Simulation summary

In4SbP3 in P-43m by PBE+D3(BJ) => empirical-model Hv 4.005 GPa, polycrystalline P-wave velocity 4.291 km s⁻¹, polycrystalline transverse sound velocity 2.303 km s⁻¹, elastic Debye temperature θD 252.2 K
Al2V4CO in P-3m1 by SCAN (remark: doubtful: it includes the strain energy of another functional's geometry) => enthalpy of formation -0.9 eV per atom
AlOs2V in Fm-3m by r2SCAN+rVV10 => density of electronic states g(E) within roughly 0.2 eV on either side of the Fermi level 0.177 states/eV per atom, mean Fermi velocity ⟨vF⟩ 4.115 10⁵ m/s
K2As2SnS6 in P-3, under uniaxial strain of +1.5% in the [11-20] direction by rev-vdW-DF2 => calculated bandgap energy 1.1 eV [experiment: unstrained K2As2SnS6 (P-3): band gap = 1.89 eV (powder, diffuse reflectance)]
VTaO5 in P2_1/m, shear strain of +3.38% between the [010] and [001] directions by SevenNet-l3i5 (machine-learned potential) => energy relative to the unstrained structure 1.088 meV atom⁻¹, shearing stress 0.777 GPa
PdSb2 in C2/c, -1.2% biaxial strain in the (001) plane by PBEsol => V/N 24 A^3/atom [experiment: unstrained PdSb2 (Pa-3): volume = 22.51 Å³/atom (diffraction)]
Li3RbO2 in P-3m1 by r2SCAN+D3(BJ) => hole conductivity effective mass (directional harmonic mean) 6.475 m0
Pt5Fe3 in Pm by EAM (force field) => bulk modulus B0 219 GPa
Bi2CoAlO6 in R3 by MACE-MPA-0 (machine-learned potential) (remark: without LO-TO splitting) => highest phonon wavenumber at q = 0 (without LO–TO splitting) 555 cm-1
SnTl2Se3 in P-1, in the unit cell of K2SnSe3 by LDA => electron effective mass 0.43 m0
Al4TaTi in Amm2, -1% (010) biaxial strain by PET-OMAD-S (machine-learned potential) => energy relative to the unstrained structure 2.380 meV atom⁻¹, avg. in-plane stress (+ = tension) -2.218 GPa
IrCoSi4 in R-3m, at 2 GPa by PET-OMAD-S (machine-learned potential) => V/N 14 A^3/atom
CuAu-ordered AlGaAs2 in P-4m2, under uniaxial strain of -1.5% in the [100] direction by LDA => hole conductivity effective mass (directional harmonic mean) 0.157 m0, energy relative to the unstrained structure 1.824 meV atom⁻¹, stress along the uniaxial loading direction (positive for tension) -1.776 GPa
Cu2AgAl in P-3m1 by PBEsol => enthalpy of formation 0.0 eV per atom
InScGeSiO7 in P1 by PBEsol => V/N 12 A^3/atom
ErTaC2 in R-3m by PBEsol => total DOS at the Fermi energy 1.761 states/eV per atom, mean Fermi velocity ⟨vF⟩ 0.943 10⁵ m/s, degree of spin polarisation around EF -89.47 %, highest spin magnetic moment among all atomic sites 2.734 μ_B
Sn5Ge4Si in Cm by PBEsol => calculated bandgap energy 0.0 eV
LiRbFBr in R3m by SevenNet-l3i5+D3(BJ) (machine-learned potential) (remark: without LO-TO splitting) => highest phonon wavenumber at q = 0 (without LO–TO splitting) 310 cm-1
CuCrTe2 in P4/mmm by PBE (remark: doubtful) => density of electronic states g(E) within roughly 0.2 eV on either side of the Fermi level 0.522 states/eV per atom, mean Fermi velocity ⟨vF⟩ 6.406 10⁵ m/s
TiN (titanium nitride), +2% (001) biaxial strain by LDA => lowest zone-center optical phonon frequency (negative if imaginary) 490.3 cm-1
Al4GaN5 in R3m by PBEsol => electron effective mass 0.38 m0
Pb8LaCa3 in P-4m2 by revTPSS => density of electronic states g(E) within roughly 0.4 eV on either side of the Fermi level 0.574 states/eV per atom
PdNiGe2 in P21/m, +3% biaxial strain in the (001) plane by PBEsol => density of electronic states g(E) within roughly 0.2 eV on either side of the Fermi level 0.296 states/eV per atom, energy relative to the unstrained structure 13.82 meV atom⁻¹, avg. in-plane stress (+ = tension) 5.016 GPa
CoW7 in C2/m by EAM (force field) (remark: not the ground state) => V/N 16 A^3/atom
NiPtSi2 in Pmn2_1, under uniaxial strain of +1% in the [100] direction by PET-OMAD-S (machine-learned potential) => V/N 13 A^3/atom
Y4SbO4Cl in C2/m by SevenNet-l3i5 (machine-learned potential) => V/N 19 A^3/atom
Li2TaNbO6 in I4mm, -0.75% biaxial strain in the (001) plane by GW (G0W0@PBE) => calculated bandgap energy 3.7 eV
Ba2BiTaO6 in R-3 by PBE0@PBE => calculated bandgap energy 4.4 eV [experiment: Ba2BiTaO6 (R-3): band gap = 3.2 eV (film, 40 nm, optical absorption)]
HfGeO4 in I41/a by HSE06@PBE => calculated direct band gap 5.951 eV
Ba2TaTiO6 in Fm-3m by MACE-MPA-0 (machine-learned potential) => polycrystalline P-wave velocity 6.100 km s⁻¹, polycrystalline transverse sound velocity 3.464 km s⁻¹, elastic Debye temperature θD 478.6 K
beta-gallium nitride by PBE (remark: without LO-TO splitting) => highest phonon wavenumber at q = 0 (without LO–TO splitting) 513 cm-1 [experiment: highest zone-centre phonon = 552 cm⁻¹]
GaIn2 in P-62m by LDA => enthalpy of formation 0.0 eV per atom